Calculated properties

Experiment gives TiCu2Al (Fm-3m) at ambient pressure a volume of 13.66 Å³/atom (diffraction). r2SCAN predicts that Heusler TiCu<sub>2</sub>Al (at 4 GPa) has a mean atomic volume of 13.1 Å^3/atom.
PBEsol gives HfSiC<sub>2</sub> (P-4m2) (+0.75% biaxial strain in the (001) plane) a mean atomic volume of 13.0 Å^3/atom.
PBEsol gives GeSi3 (P3m1) a mean atomic volume of 20.6 Å^3/atom.
In experiments on NiSi2 (Fm-3m), the volume is 13.17 Å³/atom (diffraction). GFN1-xTB (tight binding) predicts that fluorite-type NiSi<sub>2</sub> has a mean atomic volume of 15.0 Å^3/atom.
When unstrained C (Fd-3m) is measured, the volume is 5.67 Å³/atom (323 K, diffraction). PBE+D4 gives C (Fd-3m) (+0.8% uniaxial strain along [001]) a mean atomic volume of 5.7 Å^3/atom.
Measurements on unstrained HfRh3 (Pm-3m) find a volume of 14.96 Å³/atom (diffraction). PBEsol gives HfRh3 (Pm-3m) (-2.4% biaxial strain in the (001) plane) a mean atomic volume of 14.4 Å^3/atom.
PET-OMAD-S (machine-learned potential) gives Cu3ScGa2O6 (C2/m) a mean atomic volume of 11.5 Å^3/atom.
When unstrained CdS (F-43m) is measured, the volume is 24.81 Å³/atom (diffraction). PBE+D4 predicts that zinc-blende CdS (F-43m) (+1.2% uniaxial strain along [111]) has a mean atomic volume of 25.3 Å^3/atom.
Experiment gives unstrained NiB (Cmcm) a volume of 8.02 Å³/atom (diffraction). LDA predicts that NiB (Cmcm) (-3.6% biaxial strain in the (100) plane) has a mean atomic volume of 7.4 Å^3/atom.
In experiments on unstrained GaAs (F-43m), the volume is 22.59 Å³/atom (diffraction). MS2 predicts that zinc blende GaAs (-4.5% biaxial strain in the (001) plane) has a mean atomic volume of 21.4 Å^3/atom.
In experiments on Cd (P63/mmc), the volume is 21.59 Å³/atom (diffraction). PBE gives hcp Cd (P6<sub>3</sub>/mmc) a mean atomic volume of 22.7 Å^3/atom.
Measurements on Rb2PdBr6 (Fm-3m) find a volume of 27.94 Å³/atom (diffraction). vdW-DF predicts that vacancy-ordered double perovskite Rb2PdBr6 (Fm-3m) has a mean atomic volume of 33.0 Å^3/atom.
r2SCAN predicts that HfZrC<sub>2</sub> (R-3m) has a mean atomic volume of 12.8 Å^3/atom.
PBEsol gives LiYSe<sub>2</sub> (R-3m) a mean atomic volume of 22.2 Å^3/atom.
Experiment gives ScS (Fm-3m) at ambient pressure a volume of 17.23 Å³/atom (diffraction). PW91 predicts that rock-salt ScS (Fm-3m) (at 4 GPa) has a mean atomic volume of 17.1 Å^3/atom.
PBEsol gives Ba<sub>2</sub>RuTaO<sub>6</sub> (Fm-3m) a mean atomic volume of 13.0 Å^3/atom.
rev-vdW-DF2 gives AuCu3-type MgPd<sub>3</sub> a mean atomic volume of 15.5 Å^3/atom.
Experiment gives In (I4/mmm) at ambient pressure a volume of 26.02 Å³/atom (diffraction). WC gives In (I4/mmm) (at 2 GPa) a mean atomic volume of 25.2 Å^3/atom.
PET-OMAD-S (machine-learned potential) gives Ga<sub>2</sub>NP (P-4m2) a mean atomic volume of 15.4 Å^3/atom.
PET-OMat-S (machine-learned potential) gives ScGaN<sub>2</sub> (P3m1) (at 15 GPa) a mean atomic volume of 12.1 Å^3/atom.
In experiments on unstrained NbN (P-6m2), the volume is 10.44 Å³/atom (diffraction). revPBE gives WC-type NbN (P-6m2) (+2% biaxial strain in the (11-20) plane) a mean atomic volume of 11.4 Å^3/atom.
As measured, LiAg (Pm-3m) has a volume of 15.90 Å³/atom (diffraction). PBEsol predicts that CsCl-type LiAg (Pm-3m) has a mean atomic volume of 15.0 Å^3/atom.
PBEsol predicts that LaPt2B2C (I4/mmm) has a mean atomic volume of 13.2 Å^3/atom.
PET-OMAD-S (machine-learned potential) predicts that BeZnSe<sub>2</sub> (R3m) has a mean atomic volume of 19.6 Å^3/atom.